Computed values

compound	symmetry	system	experiment	method	result
HfTiWSn	P4mm	-	-	SOGGA	density of states within about 0.2 eV of the Fermi level 0.543 states/eV per atom; mean Fermi velocity 3.469 10⁵ m/s
cubic CrAg3Te4	#215	-	-	HSE06	elastic constant C44 1.13 GPa; largest spin moment on one atom 3.258 μB; Poisson's ratio (Hill average) 0.415; longitudinal speed of sound in a polycrystal 1.810 km/s; transverse speed of sound in a polycrystal 0.691 km/s; elastic Debye temperature 71.48 K
trigonal Ta5Cr	#164	-	-	MS-PBEl	density of states within about 0.2 eV of the Fermi level 1.129 states/eV per atom
SrSnP	P21/m	-	SrSnP (P4/nmm): band gap 0 eV (a metal, no gap)	PBEsol+D3(BJ)	calculated band gap 0.00 eV
tetragonal HfSi3C4	#115	in the TiSi3C4 lattice	-	HSE06	calculated band gap 1.29 eV
rhombohedral yttrium oxyiodide	#166	-	-	HSE06+D3	calculated smallest direct gap 3.345 eV
tetragonal Ca4AsS2Cl	#139	-	-	MACE-MPA-0 (machine-learned potential)	volume 24.8 Å³/atom
tetragonal dimanganese boride	#140	-	volume 9.29 Å³/atom (diffraction)	mBEEF	volume 8.4 Å³/atom